Computed values

formula	space group	case	functional	remark	result	observed
Mg2Cd4Se4TeS	No. 8	with the lattice vectors of Mg2Zn4Se4TeS	DFT-PBEsol	-	average nearest-neighbor distance 2.477 angstrom; ⟨d_NN⟩ (Cd site, 4-fold coordination) 2.576 angstrom	-
BaCu3O4	Cmmm	+0.75% uniaxial strain along [001]	DFT (r2SCAN)	-	mean atomic volume 15.0 Å³/atom	unstrained BaCu3O4 (Cmmm): volume = 14.80 Å³/atom (diffraction)
Nb3Cr	P63/mmc	-	hybrid DFT (HSE06)	-	enthalpy of formation 0.38 eV per atom	-
ZrMnPt2	No. 47	under biaxial strain of +0.5% in the (001) plane	DFT (r2SCAN)	not the ground state	density of states within about 0.4 eV of the Fermi energy 0.726 states/eV per atom; maximum local spin moment 3.531 μB	-
Pb2GeO4	No. 139	with the lattice vectors of Ca2GeO4	DFT-PBEsol	-	energy at which optical absorption first reaches 10 per micrometre 2.372 eV; spectral reflectance at 589 nm 27.16 %; n at 589 nm 3.177; 589 nm extinction coefficient 0.020; n at 193 nm 2.501; 193 nm extinction coefficient 2.071	-
δ-TaN	No. 225	at a pressure of 7.5 GPa	hybrid DFT (HSE06)	-	theoretical band gap E_g 0.00 eV	TaN (NaCl type, Fm-3m) at ambient pressure: band gap = 0 eV (a metal, no gap)
W2CoPt	No. 47	-	r2SCAN+SOC	-	net magnetic moment μ 0.26 μB per atom	-
Sr2AuIn	Amm2	-	DFT-PBEsol	without LO-TO splitting	highest Γ-point phonon frequency 139 cm^-1	-
Hf3Zr2In3	Immm	-	DFT (LDA)	-	theoretical band gap E_g 0.00 eV	-
MnRhCoAl	No. 111	-	hybrid DFT (HSE06)	doubtful: it includes the strain energy of another functional's geometry	relative energy E_rel (reference: F-43m ordering) 16.79 meV atom⁻¹	-
zincblende CdS	-	+2% uniaxial deformation along [110]	hybrid DFT (HSE06)	-	theoretical direct gap E_g,dir 2.030 eV; strain energy 1.654 meV atom⁻¹; σ (uniaxial, tension positive) 1.043 GPa	unstrained CdS (zincblende, F-43m): band gap = 2.53 eV (0 K, direct)
Fe7Ni	No. 47	(100) in-plane biaxial strain of +2%, no out-of-plane cell relaxation	DFT-PBEsol	-	net magnetic moment μ 2.24 μB per atom	-
C5H9NO3S	No. 1	at a pressure of 4.5 GPa	rVV10	without LO-TO splitting	highest Γ-point phonon frequency 3309 cm^-1	C5H9NO3S (P1) at ambient pressure: highest zone-centre phonon = 3390 cm⁻¹ (FTIR)
EuPd5	No. 191	(0001) in-plane biaxial strain of +1%, no out-of-plane cell relaxation	DFT-PBEsol	-	net magnetic moment μ 1.09 μB per atom	-
Nb3Au5	No. 123	-	PBEsol+DMFT	-	largest long-lived d-shell local moment in the paramagnetic state 0.397 μB; maximum short-time (τ = 0) d-shell moment 1.835 μB; quasiparticle mass renormalization 1.235	-
Sn3Si2GeN8	No. 8	at a pressure of 10 GPa	hybrid DFT (HSE06)	-	mean atomic volume 10.4 Å³/atom	-